Calculated properties

1. In$_2$Cu$_2$Pd$_3$ [#166]: DFT-PBEsol cell volume per atom 15.5 Å³ per atom
2. C$_7$H$_3$F$_2$P [#11]: r2SCAN+D4 cell volume per atom 13.1 Å³ per atom
3. Mn2AlGa [P4/mmm]: DFT (LDA) cell volume per atom 12.3 Å³ per atom
4. Mn3Pt [Pm-3m]: SevenNet-l3i5 (machine-learned potential) (remark: not the ground state) cell volume per atom 12.4 Å³ per atom
5. ordered Hf$_{0.5}$Zr$_{0.5}$Mo$_2$O$_8$ [#5], biaxially strained by +1% in the (001) plane: DFT-PBEsol cell volume per atom 13.0 Å³ per atom
6. Al$_2$ScBN$_4$ [#10]: hybrid DFT (HSE06) cell volume per atom 8.7 Å³ per atom
7. H$_8$N$_2$ClF [#216]: WC cell volume per atom 7.4 Å³ per atom
8. Gd$_2$CN$_2$O$_2$ [#164], biaxially strained by +1.6% in the (0001) plane: DFT (r2SCAN) cell volume per atom 14.8 Å³ per atom
9. BiLuO$_4$ [#88]: BEEF-vdW cell volume per atom 13.4 Å³ per atom
10. TaLu$_2$N$_3$O [#71]: HISS cell volume per atom 13.0 Å³ per atom
11. Li2CdSTe [P3m1], +3% biaxial strain in the (0001) plane: hybrid DFT (HSE06) cell volume per atom 23.2 Å³ per atom
12. InAg$_5$F$_8$ [#12]: hybrid DFT (HSE06) cell volume per atom 16.8 Å³ per atom
13. Sc3Ga2Al3P8 [Cmm2]: DFT-PBEsol cell volume per atom 22.2 Å³ per atom
14. Co$_2$B [#140], -0.5% strain applied along the [110] axis: SOGGA11 cell volume per atom 9.0 Å³ per atom [expt.: unstrained Co2B (I4/mcm): volume = 8.85 Å³/atom (diffraction)]
15. Ti3Cu4 [I4/mmm]: DFT-PBEsol cell volume per atom 13.5 Å³ per atom [expt.: volume = 13.86 Å³/atom (diffraction)]
16. cubic ZrO$_2$: hybrid DFT (HSE06) cell volume per atom 10.9 Å³ per atom [expt.: volume = 10.99 Å³/atom (diffraction)]
17. Al$_2$ScYN$_4$ [#119]: MACE-MPA-0 (machine-learned potential) cell volume per atom 11.1 Å³ per atom
18. Zn$_5$Mg$_2$S$_4$Se$_3$ [#160]: hybrid DFT (HSE06) cell volume per atom 22.1 Å³ per atom
19. LuAgO2 [P63/mmc]: hybrid DFT (HSE06) cell volume per atom 15.9 Å³ per atom
20. C6Br4O6Ru2 [C2/m]: rVV10 cell volume per atom 19.3 Å³ per atom
21. Nb$_4$Cr$_3$N$_7$ [#166], at 6 GPa: PET-OMat-S (machine-learned potential) cell volume per atom 9.9 Å³ per atom
22. KCoBa$_2$N [#123]: DFT (LDA) cell volume per atom 24.4 Å³ per atom
23. C$_8$H$_8$N$_4$O$_2$ [#14], at 1 GPa: r2SCAN+D3(BJ)-ATM cell volume per atom 8.3 Å³ per atom [expt.: C8H8N4O2 (P21/c) at ambient pressure: volume = 8.95 Å³/atom (100 K, diffraction)]
24. Co2AlSn2 [P-3m1], +1% biaxial strain in the (10-10) plane: hybrid DFT (HSE06) cell volume per atom 15.7 Å³ per atom